DFT results

Crystal, Symmetry, Functional, V/N [Å3/atom], observed
Hf₃TiSi₈, C222, PET-OMat-S (machine-learned potential), 15.8, -
zinc-blende ZnTe, -, DFT-PBE, 29.3, volume 28.08 Å³/atom (diffraction)
Ti2Ag, I4/mmm, PET-OMat-S (machine-learned potential), 17.3, -
YLu₃Hf₈Zr₄, P6̄m2, MACE-MPA-0 (machine-learned potential), 24.2, -
Hf₂TeSO₁₀, Pmc2₁, DFT-PBE, 17.7, -
Cs₂PbGeI₆, P4/m, revPBE+D3(BJ), 45.1, -
Ge₅Si, P3m1, PET-MAD-S 1.6 (machine-learned potential), 22.4, -
SnGeSb₂Te₅, Cm, PET-OMAD-S (machine-learned potential), 31.0, -
L11 NiCu, R3̄m, SevenNet-l3i5 (machine-learned potential), 11.2, -
TiZrGeSi₃, C222, PET-MAD-S 1.6 (machine-learned potential), 15.8, -
Ca₅CdO₆, P2/m, MACE-MPA-0 (machine-learned potential), 14.0, -
Hf₂W₂N₅, C2/m, PET-OMat-S (machine-learned potential), 11.5, -
Cs₂SnGeBr₄Cl₂, Pmmm, DFT-PBEsol, 34.2, -
Zr₄SiN₃, P2/m, DFT (r2SCAN), 14.1, -
Si₂CGe, P3m1, DFT-PBE, 16.1, -
In₄SbAs₃, Cm, DFT (r2SCAN), 30.1, -
ZnCdSi₂Bi₄, I4̄, DFT-PBEsol, 31.6, -
LiC, Immm, PET-MAD-S 1.6 (machine-learned potential), 11.8, volume 11.99 Å³/atom (diffraction)
PtPdSi, P6̄2m, DFT-PBE, 14.7, -
MgZnTe₂, Pmc2₁, DFT-PBE, 32.0, -
MnBi (manganese bismuth), P6₃/mmc, WC, 22.5, volume 24.50 Å³/atom (diffraction)
CaAl₂PbSi, P3m1, PET-OMAD-S (machine-learned potential), 23.6, -
Hf₃Ti₅N₄, Amm2, PET-OMat-S (machine-learned potential), 13.6, -
α-tin, Fd3̄m, MACE-MPA-0 (machine-learned potential), 35.8, volume 34.19 Å³/atom (diffraction)
rhombohedral nickel subsulfide, -, SevenNet-l3i5 (machine-learned potential), 13.4, volume 13.50 Å³/atom (diffraction)
Hf₅ZrSi₂O₁₆, I4̄m2, DFT (r2SCAN), 10.3, -
GaAlBi₂, P3m1, DFT-PBEsol, 31.9, -
cubic barium titanate, -, SevenNet-l3i5+D3(BJ) (machine-learned potential), 12.9, volume 12.86 Å³/atom (diffraction)
Al2AsSb, Pmm2, DFT-PBE, 26.7, -
Ti₃TaAl₈, Cm, PET-OMAD-S (machine-learned potential), 15.6, -
anatase (titanium dioxide), -, Buckingham (force field), 11.3, volume 11.17 Å³/atom (diffraction)
CaF2-type cobalt disilicide, -, PET-OMat-S (machine-learned potential), 12.8, volume 12.87 Å³/atom (diffraction)